DFT results

[PET-OMAD-S (machine-learned potential)] Cu6Pd2BiSb (P-6m2): mean atomic volume = 16 Å³ per atom
[DFT (LDA)] SiSe2 (P-3m1): mean atomic volume = 21 Å³ per atom; vs observed: SiSe2 (Ibam): volume = 28.25 Å³/atom (diffraction)
[DFT (PBEsol)] RhCo3Ni2Ga6 (I4/mmm), +1.5% biaxial strain in the (110) plane: mean atomic volume = 12 Å³ per atom
[SevenNet-l3i5 (machine-learned potential)] Cu6ZnO8 (Fm-3m): mean atomic volume = 13 Å³ per atom
[PET-MAD-S 1.6 (machine-learned potential)] Zr3Co4Si4 (Immm), -1.6% biaxial strain in the (001) plane: mean atomic volume = 14 Å³ per atom
[PET-MAD-S 1.6 (machine-learned potential)] MoPb3S6Se2 (C2/m): mean atomic volume = 27 Å³ per atom
[DFT (PBEsol)] HfRh2P2 (P-3m1): mean atomic volume = 15 Å³ per atom
[optPBE-vdW] CoAgSn6 (R-3): mean atomic volume = 25 Å³ per atom
[DFT (r2SCAN)] SrAg2SnS3Se (P2_1): mean atomic volume = 25 Å³ per atom
[rev-vdW-DF2] chromium disulfide (P-3m1): mean atomic volume = 17 Å³ per atom
[PET-MAD-S 1.6+D3(BJ) (machine-learned potential)] C4Br4S3 (P-1), external pressure of 1 GPa: mean atomic volume = 21 Å³ per atom
[PET-OMat-S (machine-learned potential)] WNi3 (P63/mmc), +1.2% biaxial strain in the (11-20) plane: mean atomic volume = 12 Å³ per atom
[DFT (LDA)] Nb3MoRu2 (P4/mmm): mean atomic volume = 16 Å³ per atom
[DFT (r2SCAN)] Mg7S5Se2 (R-3m): mean atomic volume = 18 Å³ per atom
[SG4] CaYPd4Si2P2 (P4mm): mean atomic volume = 16 Å³ per atom
[DFT (PBEsol)] Ga2AlP3 (Cm), Cm configuration, 39% heteroatomic pairs: mean atomic volume = 20 Å³ per atom
[DFT (r2SCAN)] φ-AgIn2, uniaxially strained by +0.75% along [001]: mean atomic volume = 23 Å³ per atom; vs observed: unstrained AgIn2 (I4/mcm): volume = 22.17 Å³/atom (diffraction)
[rVV10] C6H10Cl4N4Sn (P-1), at 4 GPa: mean atomic volume = 11 Å³ per atom
[SG4] Ir3Al (I4/mcm), biaxially strained by +1% in the (001) plane: mean atomic volume = 14 Å³ per atom
[PET-OMat-S (machine-learned potential)] PbSn2Te3 (P-3m1): mean atomic volume = 34 Å³ per atom
[DFT (PBEsol)] Mn4Co2GaSi (P-4m2), biaxially strained by +2.4% in the (001) plane (remark: doubtful): mean atomic volume = 11 Å³ per atom
[DFT (r2SCAN)] Mn3Ge (Pm-3m) (remark: doubtful): mean atomic volume = 14 Å³ per atom
[DFT (r2SCAN)] CrMo3C2N2 (P-6m2): mean atomic volume = 10 Å³ per atom
[DFT (PBEsol)] W2CoPd4Cu (P4/mmm): mean atomic volume = 14 Å³ per atom
[rVV10] C2N2Te3 (Pnma): mean atomic volume = 25 Å³ per atom
[DFT (PBEsol)] TaPt2Ni (I4/mmm): mean atomic volume = 14 Å³ per atom
[DFT (LDA)] ZnPbSeTe (P3m1): mean atomic volume = 31 Å³ per atom
[DFT (PBEsol)] yttrium disilicide (C2/m): mean atomic volume = 19 Å³ per atom; vs observed: YSi2 (P6/mmm): volume = 17.71 Å³/atom (diffraction)
[CAM-B3LYP] Ba2UCuO6 (I4/mmm): mean atomic volume = 15 Å³ per atom
[SevenNet-0 (machine-learned potential)] Sc4ZrO (C2/c), uniaxially strained by +4.5% along [100]: mean atomic volume = 19 Å³ per atom
[PET-OMat-S (machine-learned potential)] Fe7Ni (Pmmm), biaxially strained by +2% in the (100) plane: mean atomic volume = 12 Å³ per atom
[DFT (PBEsol)] rubidium tetrafluoroaurate(III) (P4/mmm): mean atomic volume = 20 Å³ per atom; vs observed: RbAuF4 (I4/mcm): volume = 18.86 Å³/atom (diffraction)